DFT results

At the HSE06@PBE level, the (1 0 0) surface plane of Li3PS4 (I-42m, tetragonal) (5.6 Å slab) shows a calculated bandgap energy of 3.8 eV.
According to GGA-PBEsol, the (11-20) surface plane of HfIn2MgO6 (P-3m1, trigonal) (3.5 Å slab) has a calculated bandgap energy of 2.1 eV.
In the lab, bulk In2O3 (corundum type, R-3c) shows a band gap of 3.0 eV (approximate). At the HSE06@PBE level, the (10-11) surface plane of corundum-type In2O3 (R-3c, rhombohedral) (6.9 Å slab) shows a calculated bandgap energy of 2.9 eV.
At the GGA-PBEsol level, HfGeO4 (I41/a, tetragonal) shows a calculated bandgap energy of 4.2 eV.
According to HSE, the (11-20) surface of B2AlP2As (P3m1) (5.2 Å film) (remark: doubtful: the step to a band edge, which was taken from another method's bands, may not hold here) has a calculated bandgap energy of 0.0 eV.
At the rev-vdW-DF2 level, the (100) surface of BaAl2Te4 (I422) (12.7 Å film) shows a calculated bandgap energy of 1.8 eV.
At the HSE06@PBE level, ZrSiN2F2 (Fdd2, orthorhombic) shows a calculated bandgap energy of 4.5 eV.
At the HSE06@PBE level, the (10-10) surface plane of BiBaNa (P-62m, hexagonal) (7.4 Å slab) shows a calculated bandgap energy of 0.7 eV.
At the optB86b-vdW level, the (1 0 0) surface plane of NiCo3Pd2O6 (C2/m, monoclinic) (21.4 Å slab) shows a calculated bandgap energy of 0.0 eV.
According to rev-vdW-DF2, the (11-20) surface plane of Co2Fe (P-6m2, hexagonal) (7.3 Å slab) has a calculated bandgap energy of 0.0 eV.
Experiment gives Ta2O5 (Amm2) a band gap of 4.0 eV (powder, diffuse reflectance). According to RPBE, Ta2O5 (Cmmm, orthorhombic) has a calculated bandgap energy of 2.0 eV.
Experimentally, bulk ZnCu (Pm-3m) has a band gap of 0 eV (metallic, no gap). According to LDA, the (1 1 0) surface plane of β′-ZnCu (10.5 Å slab) has a calculated bandgap energy of 0.0 eV.
Experiment gives Al0.5In0.5P (alloy, F-43m) a smallest direct gap of 2.61 eV (film, 6e+17 carriers per cm³, p-type cladding layer in laser structure, photoreflectance). According to HSE03, the (11-20) surface plane of CuPt-type AlInP2 (8.0 Å slab) has a calculated bandgap energy of 1.9 eV.
At the HSE06@PBE level, a 2D sheet of BiSb3Se2Te4 (Cm, monoclinic) (1 monolayer) shows a calculated bandgap energy of 1.1 eV.
Experimentally, bulk Sb2Se3 (Pnma) has a band gap of 1.2 eV (300 K). According to HSE06@PBE, a 2D sheet of Sb2Se3 (Pnma, orthorhombic) (thickness of 2 layers) has a calculated bandgap energy of 1.2 eV.
Measurements on SiC (P63mc) find a band gap of 3.26 eV (4H polytype). According to HSE03, 4H-SiC (P63mc, hexagonal) has a calculated bandgap energy of 2.9 eV.
At the GGA-PBEsol level, the (010) surface of Si4C3Ge (Cm) (8.0 Å film) shows a calculated bandgap energy of 0.5 eV.
Experimentally, bulk CuSe2 (Pa-3) has a band gap of 0 eV (a metal, no gap). According to LDA, the (0 0 1) surface plane of pyrite-type CuSe2 (9.0 Å slab) has a calculated bandgap energy of 0.0 eV.
At the HSE06@PBE level, Zn2CdS3 (I-4m2, tetragonal) shows a calculated bandgap energy of 2.6 eV.
According to LDA, a 2D sheet of Bi3SbTe6 (Cm, monoclinic) (thickness of 2 layers) has a calculated bandgap energy of 0.5 eV.
At the revPBE level, the (0 1 0) surface plane of TiZrHfN3 (Imm2, orthorhombic) (8.9 Å slab) shows a calculated bandgap energy of 0.0 eV.
Experiment gives bulk Mg2Ge (CaF2 type, Fm-3m) a band gap of 0.57 eV (indirect, optical). At the HSE06@PBE level, the (1 1 1) surface plane of antifluorite Mg2Ge (Fm-3m, cubic) (7.4 Å slab) shows a calculated bandgap energy of 1.1 eV.
At the AM05 level, the (0 1 0) surface plane of MoWGeSi3 (Amm2, orthorhombic) (4.6 Å slab) shows a calculated bandgap energy of 0.0 eV.
At the B3LYP level, SnHfGeSiO8 (P-1, triclinic) shows a calculated bandgap energy of 4.5 eV.
In the lab, TiMgO3 (R-3) shows a band gap of 3.7 eV (298 K). According to HSEsol, geikielite (TiMgO3) has a calculated bandgap energy of 5.3 eV.
In experiments on SiO2 (P42/mnm), the optical gap is 8.75 eV (single crystal, 290 K, optical absorption threshold). According to AM05, stishovite (SiO2) (P42/mnm, tetragonal) has a calculated bandgap energy of 5.0 eV.
As measured, MoSSe (P3m1) has an optical gap of 1.68 eV (film, 1 layer, photoluminescence). At the HSE06@PBE level, a 2D sheet of MoSSe (Cm, monoclinic) (1 monolayer) shows a calculated bandgap energy of 2.0 eV.
At the HSE06@PBE level, Al5P3As2 (Imm2) shows a calculated bandgap energy of 2.1 eV.
According to GGA-PBEsol, the (11-20) surface plane of Cd2SSe (P3m1, trigonal) (4.2 Å slab) has a calculated bandgap energy of 2.2 eV.
According to HSE06@PBE, a sheet of In4Se3S (Cm) (2 layers) has a calculated bandgap energy of 1.8 eV.
As measured, MoTe2 (phase not stated) has a band gap of 1.0 eV (approximate). According to PW91, 3R-MoTe2 has a calculated bandgap energy of 0.7 eV.
According to GGA-PBEsol, HfTi3NbN5 (Imm2) has a calculated bandgap energy of 0.0 eV.